When neutral antisite germanium on the hafnium sublattice (site 2 of 2) in ordered HfGe0.5Si0.5O4 in #82 (periodic cell with 24 atoms) is calculated with PBEsol, the mean radial shift ⟨Δr⟩ of the defect's first neighbours (negative if inward) is -0.040 Å and the maximum atomic displacement in the host lattice is 0.077 Å. We ran PET-OMAD-S (machine-learned potential) on a (1 0 0)-oriented surface of ZrSiS in #129 (slab thickness = 8.9 Å) and found that its γ_surf is 1.76 J/m^2. When the vanadium tantalum oxide VTaO4 in #31 is calculated with r2SCAN+rVV10 (remark: doubtful: it includes the strain energy of another functional's geometry), the E_f is -2.94 eV atom⁻¹. When the Ni-Au-Sn compound Ni2AuSn in #225 is calculated with LDA, the average DOS within approximately ±0.2 eV of the Fermi level is 0.558 states/eV per atom and the mean magnitude of the group velocity on the Fermi surface is 6.349 10⁵ m/s. When La2FeO2S2 in C2/m is calculated with PET-OMat-S (machine-learned potential), the volume per atom is 19.0 Å³ per atom. When antimony at the silicon position (site 7 of 11) in tin silicide SnSi11 in #156 (1/44 substitution) is calculated with r²SCAN, the substitution energy is 1.00 eV. We ran PET-OMat-S (machine-learned potential) on the (11-20) surface of NiZnSn2 in P-3m1 (4.2 Å film) and found that its γ_surf is 0.74 J/m^2. We ran PBEsol on a (0 0 1)-oriented surface of Cd in #139 (slab thickness = 13.1 Å) and found that its average DOS within approximately ±0.2 eV of the Fermi level is 0.444 states/eV per atom. We ran MACE-MPA-0+D3(BJ) (machine-learned potential) on a (0 1 0)-oriented surface of ordered AlAs0.75Sb0.25 in #8 (slab thickness = 10.3 Å) and found that its γ_surf is 0.83 J/m^2. We ran PBEsol on a (1 0 0)-oriented surface of ordered SnS0.5Se0.5 in #31 (slab thickness = 4.1 Å) (remark: doubtful: it includes the strain energy of another functional's geometry) and found that its γ_surf is 0.31 J/m^2. When a neutral vacancy on the germanium sublattice (site 1 of 2) in ordered Hf0.5Zr0.5GeO4 in #82 (periodic cell with 24 atoms) is calculated with PBEsol, the net spin magnetisation per cell is 4 Bohr magnetons and the maximum atom-resolved spin moment is 0.633 Bohr magnetons. We ran HSE03 on a two-dimensional (2D) nanosheet of TiPS3 in #148 (1L nanosheet) (remark: doubtful) and found that its maximum atom-resolved spin moment is 1.080 Bohr magnetons. We ran rev-vdW-DF2 on the lead tin selenide PbSnSe3 in #156 and found that its E_f is -0.37 eV atom⁻¹. When L21 InAu2Lu is calculated with PBE, the unit-cell edge length a is 6.934 Å, the theoretical density is 13.62 g/cm^3, the average nearest-neighbour interatomic distance is 3.002 Å and the shortest interatomic distance d_min is 3.002 Å. Experiment gives InAu2Lu (Fm-3m) a = 6.822 Å (diffraction). When a (11-20)-oriented surface of ZrSiC2 in #186 (slab thickness = 5.0 Å) is calculated with PBE, the EA is 3.62 eV. We ran r²SCAN on a neutral vacancy on the titanium sublattice in A15 HgTi3 in #223 (periodic cell with 32 atoms) and found that its average DOS within approximately ±0.4 eV of the Fermi level is 1.123 states/eV per atom. When a two-dimensional (2D) nanosheet of tin zinc sulfide SnZnS2 in #160 (2 layers thick) is calculated with rev-vdW-DF2, the average nearest-neighbour interatomic distance is 2.440 Å, the out-of-plane distance between the outermost atoms is 12.59 Å and the average interlayer distance d is 7.812 Å. When the (11-20) surface of CuPt-ordered InGaAs2 in R3m (8.3 Å film) is calculated with PBE, the EA is 3.74 eV. We ran r²SCAN on oxygen at the nitrogen position (site 2 of 2) in δ-MoN in #186 (12.5% O doping) and found that its average DOS within approximately ±0.4 eV of the Fermi level is 0.333 states/eV per atom. We ran r2SCAN+D3(BJ) on yttrium at the hafnium position (next to 6 Se) in TaHfSe3Te in #6 (12.5% Y doping) (remark: doubtful: the cells may differ in a second way, such as a distortion that only some of them made, so their differences needn't come from the stated change) and found that its average DOS within approximately ±0.4 eV of the Fermi level is 0.312 states/eV per atom. When a neutral vacancy on the aluminum sublattice (next to 3 As and 1 P) in Al3PAs2 in #156 (relative to the pure elements, supercell of 24 atoms) is calculated with PBEsol+D3(BJ) (remark: doubtful: it includes the strain energy of another functional's geometry), the formation energy E_f is 3.99 eV. When the hafnium zirconium tin oxide Hf6ZrSnO16 in #38 is calculated with LAK (remark: doubtful: it includes the strain energy of another functional's geometry), the excess enthalpy over a mechanical mixture of I-42m Hf3ZrO8 and I-42m Hf3SnO8 is 2.299 meV per atom. When a (1 1 0)-oriented surface of Ca-Au-Cd compound CaAu2Cd in #225 (slab thickness = 7.3 Å) is calculated with PBEsol (remark: doubtful), the average DOS within approximately ±0.2 eV of the Fermi level is 0.436 states/eV per atom. We ran PBEsol on a neutral N vacancy (next to 3 In and 3 Sc) in ScInGaN3 in P3m1 (24-atom cell, from the pure elements) and found that its formation energy E_f is 2.78 eV. We ran PBE on a slab cut parallel to the (001) plane of Zn-Pt compound ZnPt (~7 Å thick) and found that its calculated electronic band gap is 0.00 eV. We ran PBE on a neutral Sn vacancy (site 1 of 3) in Sn3Ge3N8 in Pm (28-atom cell) and found that its net spin magnetisation per cell is 4.001 Bohr magnetons. We ran SevenNet-l3i5 (machine-learned potential) on beta-Ga2O3 in C2/m and found that its E_f is -1.85 eV atom⁻¹. When Ga2O3 (C2/m) is measured, the formation enthalpy is -1089.1 kJ/mol (monoclinic, 298 K). We ran PBEsol on the (001) surface of ThGe2 in Cmcm (9.9 Å film) (remark: doubtful) and found that its average DOS within approximately ±0.2 eV of the Fermi level is 0.577 states/eV per atom. When Al substituting for Sn in SnSi3 in P-4m2 (1 in 8) is calculated with r²SCAN, the unit-cell edge length a is 4.010 Å, the c is 5.753 Å, the average nearest-neighbor distance at the 4-coordinate dopant site is 2.443 Å and the atomic volume change ΔΩ/Ω0 is -1.109 %. We ran PBEsol on a (0 0 1)-oriented surface of iron antimonide FeSb2 in #58 (slab thickness = 4.7 Å) (remark: doubtful) and found that its average nearest-neighbour interatomic distance is 2.325 Å, its slab thickness between the outermost nuclei is 2.999 Å and its shortest interatomic distance d_min is 1.945 Å. We ran r²SCAN on a two-dimensional (2D) nanosheet of hafnium tin selenide HfSnSe4 in #12 (2 layers thick) and found that its EA is 5.25 eV. We ran HSEsol on a two-dimensional (2D) nanosheet of BP in #194 (5 layers thick) and found that its ionisation energy is 5.49 eV.